## ferroelectric lithium tantalate, (11-20) slab, 7.7 Å thick film
r2SCAN meta-GGA results
calculated smallest direct gap: 3.606 eV
expt.: bulk LiTaO3 (R3c): smallest direct gap = 4.9 eV (298 K)

## chalcopyrite MgSiAs2 (I-42d), (110) surface, 10.5 Å film
HSEsol results
calculated smallest direct gap: 1.596 eV
expt.: bulk MgSiAs2 (I-42d): band gap = 1.83 eV

## Ga2 S2 Te1 (I4₁md), (100) slab, 7.2 Å thick film
DFT (PBE) results
calculated smallest direct gap: 2.052 eV

## Li2 N2 Sn1 (P-3m1)
HSE06@PBE results
calculated smallest direct gap: 3.365 eV

## beta-NaFeO2-type magnesium silicon nitride, (100) slab, 10.6 Å thick film
PBE0@PBE results
calculated smallest direct gap: 4.346 eV
expt.: MgSiN2 (Pna21): smallest direct gap = 6.35 eV (film, optical transmittance)

## stishovite (silicon dioxide), (100) slab, 8.4 Å thick film
DFT (PBE) results
calculated smallest direct gap: 4.700 eV
expt.: bulk SiO2 (P42/mnm): optical gap = 8.75 eV (single crystal, 290 K, optical absorption threshold)

## Hg1 S2 Zn1 (P3m1), (11-20) slab, 5.9 Å thick film
HSEsol results
calculated smallest direct gap: 2.783 eV

## Al1 In2 P3 (P3m1)
PBEsol+D3 results
calculated smallest direct gap: 1.123 eV

## PbSn3O4 (Amm2), sheet, 2 layers
HSEsol results
calculated smallest direct gap: 2.390 eV

## wurtzite indium(III) arsenide, (10-10) slab, 3.7 Å thick film
DFT-LDA results
calculated smallest direct gap: 1.409 eV
expt.: InAs (wurtzite, P63mc): band gap = 0.48 eV (nanostructure, 10 K, polarized photocurrent spectroscopy)

## zinc dichloride (R-3m), freestanding sheet, 4L
RPBE+D3(BJ) results
calculated smallest direct gap: 4.443 eV

## As1 Cl1 Ti1 (P3m1), freestanding sheet, 2L
PBE+D3(BJ) results
calculated smallest direct gap: 0.815 eV

## HgZnSeTe (P3m1)
HSE03 results
calculated smallest direct gap: 0.433 eV

## wurtzite mercuric sulfide, (10-10) slab, 10.8 Å thick film
r2SCAN meta-GGA results
calculated smallest direct gap: 0.709 eV
expt.: bulk HgS (α (cinnabar, hexagonal), P3121): band gap = 2.0 eV

## zinc-blende ScN (F-43m)
r2SCAN meta-GGA results
calculated smallest direct gap: 2.831 eV
expt.: ScN (rock-salt, Fm-3m): smallest direct gap = 2.1 eV

## rutile SnO2 (P42/mnm), (100) surface, 9.7 Å film
DFT (PBE) results
calculated smallest direct gap: 1.509 eV
expt.: bulk SnO2 (P42/mnm): band gap = 3.6 eV (bulk)

## Bi3 Sb1 Te6 (Cm), freestanding sheet, 3L
PBE+D3(BJ) results
calculated smallest direct gap: 0.406 eV

## In2 S1 Se1 (Pm)
HSE06@PBE results
calculated smallest direct gap: 1.300 eV

## Cd5 S4 Se1 (Imm2)
HSE06@PBE results
calculated smallest direct gap: 1.707 eV

## alpha-aluminum oxide, (0001) slab, 10.8 Å thick film
DFT (PBEsol) results
calculated smallest direct gap: 4.850 eV
expt.: bulk Al2O3 (α (sapphire), R-3c): band gap = 8.8 eV

## brizziite (sodium antimonate)
PBE0@PBE results
calculated smallest direct gap: 5.194 eV
expt.: band gap = 3.6 eV (ilmenite)

## Al1 Ga1 In1 P3 (Cm), (010) slab, 8.0 Å thick film
revPBE results
calculated smallest direct gap: 1.668 eV

## Mo1 Te4 W1 (C2/m)
HSE06@PBE results
calculated smallest direct gap: 1.430 eV

## Al1 As2 Ga1 (P3m1), (11-20) slab, 6.0 Å thick film
WC results
calculated smallest direct gap: 1.283 eV